Calculated properties

r²SCAN+rVV10 gives LaTh4N5 (I4/m) a V/N of 17 Å^3/atom.
r2SCAN meta-GGA predicts that Ge$_{4}$Ni$_{6}$Y (P$\bar{6}$m2) has a V/N of 13 Å^3/atom.
r²SCAN+rVV10 gives AgNb4S8 (R3m) a V/N of 19 Å^3/atom.
r²SCAN+rVV10 predicts that kesterite Ag$_{2}$GeS$_{4}$Zn (I$\bar{4}$) has a V/N of 21 Å^3/atom.
DFT (PBEsol) gives HfTi4N4 (I4/m) a V/N of 11 Å^3/atom.
r2SCAN meta-GGA gives Hf5TiN5 (C2/m) a V/N of 12 Å^3/atom.
Experiment gives Cd(C4H3O2N2)Cl·H2O (P21/c) a volume of 11.52 Å³/atom (293 K, diffraction). r²SCAN+rVV10 gives Cd(C$_{4}$H$_{3}$O$_{2}$N$_{2}$)Cl·H$_{2}$O (P2$_{1}$/c) a V/N of 11 Å^3/atom.
r2SCAN meta-GGA predicts that N$_{3}$Ti$_{4}$ (Pm$\bar{3}$m) has a V/N of 11 Å^3/atom.
r²SCAN+rVV10 predicts that Cd4Te3S (Pmm2) has a V/N of 32 Å^3/atom.
In experiments on MnGeO3 (Pbca), the volume is 12.20 Å³/atom (diffraction). r2SCAN meta-GGA predicts that ilmenite-type MnGeO3 (R-3) has a V/N of 10 Å^3/atom.
HSE06+D3 predicts that SrBi2Te4 (R-3m) has a V/N of 33 Å^3/atom.
r²SCAN+U+rVV10 gives Cl$_{4}$Cs$_{2}$F$_{2}$Mn (I4/mmm) a V/N of 26 Å^3/atom.
r²SCAN+rVV10 gives HgO$_{6}$Ta$_{2}$ (Pbcn) a V/N of 13 Å^3/atom.
When O5Te2 (P21) is measured, the volume is 13.85 Å³/atom (diffraction). r2SCAN meta-GGA predicts that O$_{5}$Te$_{2}$ (P2$_{1}$) has a V/N of 14 Å^3/atom.
r²SCAN+U gives Fe$_{5}$Li$_{5}$Ni$_{2}$O$_{12}$ (C2) a V/N of 9 Å^3/atom.
r2SCAN meta-GGA gives NiSc$_{3}$Si$_{3}$ (Pnma) a V/N of 17 Å^3/atom.
r2SCAN meta-GGA predicts that AuLa$_{12}$Ni$_{23}$Rh$_{36}$ (P$\bar{6}$m2) has a V/N of 16 Å^3/atom.
r²SCAN+U predicts that CuFe$_{2}$O$_{12}$V$_{3}$ (P$\bar{1}$) has a V/N of 13 Å^3/atom.
Measurements on Cr2O13V4 (P21/c) find a volume of 14.33 Å³/atom (298 K, diffraction). r²SCAN+U predicts that Cr$_{2}$O$_{13}$V$_{4}$ (P2$_{1}$/c) has a V/N of 14 Å^3/atom.
Measurements on BiF4Li (I41/a) find a volume of 13.25 Å³/atom (diffraction). r²SCAN+rVV10 gives scheelite-type BiF$_{4}$Li a V/N of 13 Å^3/atom.
HSEsol predicts that BiGa$_{2}$P (I$\bar{4}$2d) has a V/N of 25 Å^3/atom.
r²SCAN+rVV10 gives Ba$_{10}$Bi$_{4}$O$_{3}$ (I4/mmm) a V/N of 34 Å^3/atom.
r2SCAN meta-GGA predicts that CeGeIrO (P4/nmm) has a V/N of 17 Å^3/atom.
r2SCAN meta-GGA predicts that Ag$_{2}$BaF$_{6}$Hg (Cmmm) has a V/N of 19 Å^3/atom.